Pb2UO2(TeO3)3 (P21/c): theory against experiment

### Density
| source | value | notes |
|---|---|---|
| lab | 7.42 g/cm³ | monoclinic, calculated from X-ray cell |
| r2SCAN | 7.27 g/cm³ | calculated |

### Volume
| source | value | notes |
|---|---|---|
| lab | 15.95 Å³/atom | diffraction |
| r2SCAN | 16.27 Å³/atom | calculated |